Simulation summary

According to PBEsol, IrSnSe [P21/c] has a me* of 2.74 m_e.

According to PBEsol, magnesite (MgCO3) [R-3c] has a bulk elastic modulus of 114 GPa. In the lab, it shows a bulk modulus of 107 GPa (calcite structure, powder, 300 K, high-pressure energy-dispersive XRD).

According to Stillinger-Weber (force field), ordered HgSe0.4Te0.6 [R3m] (-0.75% axial strain in the [1-100] direction) has an E_strain of 0.246 meV atom⁻¹ and a uniaxial normal stress (compression negative) of -0.318 GPa.

According to HSE06, ScAl2B6 [P6/mmm] (remark: without LO-TO splitting) has a maximum zone-center phonon frequency (no LO-TO splitting) of 988 1/cm.

At the TM level, Zr4HfRu [P4/mmm] shows an atomic volume of 20.7 Å^3/atom.

According to r2SCAN, CaTiIr [P4/nmm] has an intrinsic resistivity at 300 K of 93.1 uOhm cm.

At the HSE06 level, ordered In0.2Al0.8N [R-3m] ((0001) in-plane biaxial strain of +1.6%) shows a computed bandgap energy of 4.01 eV. In the lab, In0.2Al0.8N (alloy, P63mc) shows a band gap of 4.24 eV (film, along c, 300 K, spectroscopic ellipsometry).

At the r2SCAN level, Ba2MgInAl6 [C222] shows a density of states within about 0.4 eV of the Fermi energy of 0.259 states/eV per atom, a highest zone-center phonon frequency of the computed cell of 326.5 1/cm and a mixing energy relative to BaMgAl3 and BaInAl3 in the I-4m2 structure of -8.139 meV atom⁻¹.

According to MACE-MPA-0 (machine-learned potential), NaLiCdO2 [P3m1] has an atomic volume of 12.9 Å^3/atom.

At the r2SCAN level, ZrMoZn4 [F-43m] shows a formation energy from the elements of -0.23 eV per atom.

According to EV93, RbClF [I4/mmm] (remark: doubtful) has a reciprocal of the direction-averaged inverse hole effective mass of 4.668 m_e.

According to r2SCAN, ordered CdSe0.5Te0.5 [P3m1] (remark: without LO-TO splitting) has a maximum zone-center phonon frequency (no LO-TO splitting) of 173 1/cm.

According to LDA, ScBi2AsSe4Te2 [Cm] (remark: doubtful: it includes the strain energy of another functional's geometry) has a mixing energy relative to ScAs3Se4Te2 and ScBi3Se4Te2 in the Cm structure of 13.68 meV atom⁻¹.

According to PBEsol, BaYPd2P2 [P-3m1] has an intrinsic resistivity at 300 K of 21.5 uOhm cm.

At the N12 level, AlN [F-43m] shows a static k value of 8.6. Experiment gives AlN (F-43m) a static permittivity of 8.07 (film, from the ellipsometric dielectric function).

According to HSE06, Ga2Al2N3P [P3m1] (fixed In2Al2N3P cell) has a lowest ω_opt(Γ) (< 0 if imaginary) of 86.56 1/cm.